Calculated properties

1. Ti8Si7Ge in #12, neutral Si vacancy (VSi) (site 4 of 5), 32-atom host supercell, chemical potentials taken from the elemental phases: SevenNet-l3i5 (machine-learned potential) (remark: doubtful: it relaxed to a cell whose proportions differ from the given one's by over 8%) defect formation enthalpy ΔHf 1.12 eV
2. Ta2AsP in #44, (010)-oriented surface, 3.4-Å-thick slab: PBEsol electron affinity 4.83 eV
3. LiLaVO4 in #129, (100)-oriented surface, 5.7-Å-thick slab: r2SCAN (remark: doubtful: it includes the strain energy of another functional's geometry) surface energy per unit area 1.04 J m-2
4. AuSe in C2/m: PET-OMAD-S (machine-learned potential) (remark: doubtful: it relaxed to a cell whose proportions differ from the given one's by over 8%) V/N 22.3 Å3/atom [measured: volume 23.02 Å³/atom (diffraction)]
5. Hf2Zr2TeSe3S4, 2D sheet: PBEsol VBM depth below vacuum 5.49 eV
6. Sc2BiSbSe4Te2 in #8: PBE+D3(BJ) average layer spacing d_avg 9.579 angstrom
7. AuCuSnBi in P3m1, (11-20) surface, 8.7 Å film: LDA vacuum work function 4.58 eV
8. LaO in #225, (110)-oriented surface, 7.2-Å-thick slab: PBEsol mean NN distance 2.434 angstrom, slab thickness between the outermost nuclei 5.389 angstrom, minimum distance between any two atoms 2.403 angstrom
9. SnHfO4 in #65, (100)-oriented surface, 13.5-Å-thick slab: HSE06@PBE theoretical minimum direct energy gap 3.288 eV
10. Zn2GaAl3O8 in #1, neutral Zn vacancy (VZn) (site 1 of 2), 28-atom host supercell, chemical potentials taken from the elemental phases: PET-OMat-S (machine-learned potential) defect formation enthalpy ΔHf 5.50 eV
11. Cd2HgS2Se in #156, (11-20)-oriented surface, 6.4-Å-thick slab: WC theoretical minimum direct energy gap 1.287 eV
12. AgAlTe2 in Pm, Cd substituting for Ag (site 3 of 4), 25% Cd: PBEsol density of states within about 0.4 eV of the Fermi energy 0.468 states/eV per atom
13. Ti4CN in #65, neutral N vacancy (VN), 24-atom host supercell, chemical potentials taken from the elemental phases: LDA defect formation enthalpy ΔHf 5.58 eV
14. Sc3AlInN5 in #8: r2SCAN hole effective mass (harmonic mean over directions) 0.639 m_0, mixing energy relative to Sc3In2N5 and Sc3Al2N5 in the C2/m structure 27.99 meV per atom
15. tetragonal CrB in #141, (110)-oriented surface, 4.1-Å-thick slab: revPBE (remark: doubtful) surface energy per unit area 2.89 J m-2
16. SiGe2N4 in #11: PBE V/N 12.0 Å3/atom
17. Zr5Al2C3 in #12: PBE density of states within about 0.4 eV of the Fermi energy 0.340 states/eV per atom
18. GeSc2Se2Te2 in #160, neutral Sc vacancy (VSc) (next to 3 Se and 3 Te), calculated in a cell of 28 atoms: LDA density of states within about 0.4 eV of the Fermi energy 0.276 states/eV per atom
19. Al2AsSb in #160, (11-20)-oriented surface, 12.7-Å-thick slab: PBEsol (remark: doubtful: it includes the strain energy of another functional's geometry) surface energy per unit area 0.64 J m-2
20. MgCdCl4 in #12, 2D sheet, 2L: PBE+D3(BJ) electron affinity 3.77 eV
21. Na3In2CoO6 in #12: r2SCAN minimum distance between any two atoms 1.980 angstrom
22. NiCuAl in #44, (100)-oriented surface, 6.8-Å-thick slab: PBE surface energy per unit area 1.84 J m-2
23. SrAl4O7 in C2/c, neutral O interstitial, 24-atom cell, from the pure elements: r2SCAN (remark: doubtful: it includes the strain energy of another functional's geometry) defect formation enthalpy ΔHf 1.17 eV
24. InGaO3 in #155, neutral In vacancy (VIn), calculated in a cell of 40 atoms: PBE M_tot per cell 2.999 μ_B, maximum local spin moment 0.424 μ_B
25. AlN in #225, (110)-oriented surface, 7.2-Å-thick slab: PBE surface energy per unit area 3.16 J m-2
26. SnSiO4 in #3, N incorporated on the O sublattice (NO) (site 5 of 6), 4.17% N-doped: PBEsol theoretical widest band gap in the vicinity of the Fermi level 1.541 eV, theoretical highest occupied to lowest unoccupied eigenvalue gap 0.811 eV
27. PtNi2CuAl6 in #156: EAM (force field) shear modulus (VRH average) 10.42 GPa, Hill-averaged Young's modulus 29.98 GPa, C11 101.0 GPa, C12 94.35 GPa, C13 56.81 GPa, C33 122.0 GPa
28. GaAlP2 in #26, (010)-oriented surface, 6.7-Å-thick slab: r2SCAN (remark: doubtful: it includes the strain energy of another functional's geometry) surface energy per unit area 0.75 J m-2
29. FeB in #62, (001)-oriented surface, 5.9-Å-thick slab: revPBE vacuum work function 4.42 eV [measured: FeB (Pnma): work function 3.6 eV]
30. TaNbO5 in #26: PBE mean interatomic distance between niobium and its 5 nearest neighbouring atoms 1.937 angstrom
31. Ti3HfCN3 in #160: PET-OMat-S (machine-learned potential) (remark: without LO-TO splitting) highest-frequency Γ mode without LO–TO splitting 656 cm⁻¹
32. Cd2ZnTe3 in Cmc21, (110) surface, 13.2 Å film: PBEsol mean NN distance 2.668 angstrom, slab thickness between the outermost nuclei 12.63 angstrom, minimum distance between any two atoms 2.560 angstrom